monoclinic HgBO$_{2}$ [C2] / r2SCAN+rVV10 / calculated direct band gap 3.69 eV
rhombohedral LiZn$_{2}$ScO$_{4}$ [R$\bar{3}$m] / DFT-HSE06 / calculated direct band gap 4.07 eV / density 4.63 g cm⁻³ / signed distance to the hull of all other phases (positive above) 52 meV atom⁻¹
BaNdO(BO3) [Amm2] / DFT-HSE06 (remark: 4f levels left out) / calculated direct band gap 4.84 eV
rhombohedral HfS$_{2}$ [R$\bar{3}$m] / DFT-HSE06 / calculated direct band gap 2.90 eV
orthorhombic SeO$_{2}$ [P2$_{1}$2$_{1}$2$_{1}$] / DFT-HSE06 / calculated direct band gap 4.81 eV
rhombohedral K$_{2}$Ti(BO$_{3}$)$_{2}$ [R$\bar{3}$m] / DFT-HSE06 / calculated direct band gap 3.61 eV
hexagonal La$_{3}$AgSiS$_{7}$ [P6$_{3}$] / DFT-HSE06 / calculated direct band gap 2.93 eV
monoclinic AuGeAs [Cc] / DFT-HSE06 / calculated direct band gap 0.54 eV
rhombohedral NaTa(BO$_{3}$)$_{2}$ [R$\bar{3}$c] / DFT-HSE06 / calculated direct band gap 5.97 eV / calculated E$_{g}$^SOC 5.67 eV
hexagonal KNaLi$_{12}$S$_{7}$ [P$\bar{6}$] / DFT-HSE06 / calculated direct band gap 4.92 eV
MgB12C2 [Imma] / DFT-r2SCAN / calculated direct band gap 2.60 eV
NaSnN [P63mc] / DFT-HSE06 / calculated direct band gap 2.13 eV
rhombohedral ZrOS [R$\bar{3}$m] / DFT-HSE06 / calculated direct band gap 3.27 eV
CaHgO2 [R-3m] / DFT-HSE06 / calculated direct band gap 4.25 eV
orthorhombic H$_{2}$O [Cmc2$_{1}$] / DFT-HSE06 / calculated direct band gap 7.50 eV [experiment: H2O (ice, P63/mmc): optical gap 7.4 eV (ultraviolet absorption edge)]
AgGaSiSe4 [Pc] / DFT-r2SCAN / calculated direct band gap 2.26 eV
tetragonal AgIn$_{5}$Te$_{8}$ [P$\bar{4}$2m] / DFT-HSE06 / calculated direct band gap 1.10 eV [experiment: AgIn5Te8 (alloy, I-42m): band gap 0.99 eV (UV-vis absorption)]
Pb2(CO3)F2 [C2] / DFT-HSE06 / calculated direct band gap 4.42 eV
Na3Li5Si2O8 [Cc] / DFT-r2SCAN / calculated direct band gap 5.10 eV
orthorhombic ZnBeF$_{4}$ [Cmcm] / DFT-HSE06 / calculated direct band gap 7.98 eV
monoclinic SrMnBr$_{4}$ [P2/m] / r2SCAN+U+rVV10 / calculated direct band gap 3.87 eV
tetragonal Rb$_{2}$AlH$_{5}$ [P4/mmm] / DFT-HSE06 / calculated direct band gap 3.70 eV
tetragonal Al$_{2}$SnS$_{4}$ [I422] / DFT-HSE06 / calculated direct band gap 2.68 eV
tetragonal CaCl$_{2}$ [P4/nmm], ISPIN = 1 / r2SCAN+rVV10 / calculated direct band gap 5.33 eV [experiment: CaCl2 (Pnnm): band gap 10.5 eV (single crystal, XPS and quantum yield)]